Rb3CuSiTe4 in P212121
functional: r2SCAN
atomic volume: 36.6 Å³ per atom

Al2MnGeO6 in R3, no. 146
functional: r2SCAN+U
atomic volume: 9.3 Å³ per atom

AlZnAsSe in Pmn21, no. 31
functional: r2SCAN+rVV10
atomic volume: 22.6 Å³ per atom

La4O4Se3 in Amm2
functional: r2SCAN+rVV10
atomic volume: 20.9 Å³ per atom
experiment: volume = 21.19 Å³/atom (diffraction)

Cu2Ba in P6/mmm, no. 191
functional: r2SCAN+rVV10
atomic volume: 24.0 Å³ per atom

InSr2LiB4O10 in P21/c, no. 14
functional: r2SCAN
atomic volume: 11.3 Å³ per atom
experiment: volume = 11.30 Å³/atom (diffraction)

Al2GeSe4 in C2, no. 5
functional: r2SCAN+rVV10
atomic volume: 25.6 Å³ per atom

OsGeSi in P4mm, no. 99
functional: PBEsol
atomic volume: 15.3 Å³ per atom

OsTeSe in P21/c
functional: r2SCAN+rVV10
atomic volume: 20.0 Å³ per atom

LaTiN2 in Pnma
functional: PBEsol
atomic volume: 13.3 Å³ per atom

Ca2CrRe2O12 in Pbcn
functional: r2SCAN
atomic volume: 20.4 Å³ per atom

Mo5P4Te2 in R3m
functional: r2SCAN+D4
atomic volume: 17.1 Å³ per atom

C40 tantalum disilicide
functional: r2SCAN+rVV10
atomic volume: 14.3 Å³ per atom
experiment: volume = 14.47 Å³/atom (diffraction)

LiZnAlP2 in I212121
functional: r2SCANh
atomic volume: 17.5 Å³ per atom

CdCuNb6 in Pm-3, no. 200
functional: r2SCAN
atomic volume: 17.5 Å³ per atom

Bi3DyPbSi3O13 in P21, no. 4
functional: r2SCAN
atomic volume: 13.5 Å³ per atom

IrRhO4 in P-421m, no. 113
functional: r2SCAN
atomic volume: 10.5 Å³ per atom

Zn2(BF4)As in I-42d
functional: r2SCAN+rVV10
atomic volume: 17.0 Å³ per atom

Sr(ClO3)2 in P21
functional: r2SCAN
atomic volume: 16.0 Å³ per atom

semi-Heusler copper manganese antimonide
functional: r2SCAN
atomic volume: 18.8 Å³ per atom

L21 TiFe2Ge
functional: PBEsol
atomic volume: 11.7 Å³ per atom

NbTiDyCaO4N2 in Pc, no. 7
functional: r2SCAN
atomic volume: 11.9 Å³ per atom

Sc4Si3 in I-43d, no. 220
functional: r2SCAN
atomic volume: 19.6 Å³ per atom

VThN3 in R3c, no. 161
functional: r2SCAN
atomic volume: 11.9 Å³ per atom